Calculated properties

Hf<sub>3</sub>Ag<sub>2</sub>In<sub>2</sub> (No. 12) by r2SCAN => volume 20.4 Å³ per atom
Ir4BiS8 (C2/m, #12) by r2SCAN => volume 18.2 Å³ per atom
Ba2PdSi (R3m) by r2SCAN+rVV10 => volume 37.2 Å³ per atom
La<sub>2</sub>Au<sub>4</sub>Ga<sub>3</sub>Bi (No. 115) by r2SCAN => volume 22.4 Å³ per atom
ScTi<sub>6</sub>Sn<sub>4</sub> (No. 166) by r2SCAN => volume 19.7 Å³ per atom
ThPuBr<sub>5</sub> (No. 11) by r2SCAN+rVV10 => volume 30.0 Å³ per atom
K4SmHo3Se8 (R-3m) by r2SCAN+rVV10 => volume 28.5 Å³ per atom
Ti<sub>2</sub>GeH (No. 140) by r2SCAN => volume 12.5 Å³ per atom
LaNiAl4 (Cmcm) by r2SCAN => volume 18.4 Å³ per atom
BaNiRhP2 (I-4m2) by r2SCAN => volume 19.3 Å³ per atom
BiCu2RuO6 (C2/c) by r2SCAN => volume 12.7 Å³ per atom
C<sub>8</sub>H<sub>10</sub>ClNO<sub>3</sub> (No. 2) by r2SCAN+rVV10 => volume 9.4 Å³ per atom [experiment: volume 10.06 Å³/atom (223 K, diffraction)]
La<sub>8</sub>GeAs<sub>5</sub> (No. 82) by r2SCAN+rVV10 => volume 27.9 Å³ per atom
CaAcOsO<sub>6</sub> (No. 149) by r2SCAN => volume 15.3 Å³ per atom
Rb<sub>2</sub>CeNd<sub>2</sub>Se<sub>6</sub> (No. 12) by r2SCAN+rVV10 => volume 34.5 Å³ per atom
CaLa2ZrAs4 (P2/m) by r2SCAN+rVV10 => volume 25.9 Å³ per atom
Sc3ZrC2Te2 (P3m1) by r2SCAN => volume 18.3 Å³ per atom
Ni2CuZn (I4/mmm) by r2SCAN => volume 11.2 Å³ per atom
C30H30N2O16Tm2 (P-1) by r2SCAN+rVV10 => volume 9.6 Å³ per atom
Rb<sub>2</sub>MnFeBr<sub>6</sub> (No. 12) by r2SCAN+U+rVV10 => volume 29.2 Å³ per atom
Zr<sub>6</sub>AgSb<sub>2</sub> (No. 189) by r2SCAN => volume 22.4 Å³ per atom
Sr<sub>2</sub>LaPaBi<sub>4</sub> (No. 10) by r2SCAN+rVV10 => volume 36.2 Å³ per atom
Cs<sub>2</sub>NaMnBr<sub>6</sub> (No. 164) by r2SCAN+U+rVV10 => volume 32.3 Å³ per atom
MgSbBr6 (R-3m) by r2SCAN+rVV10 => volume 39.2 Å³ per atom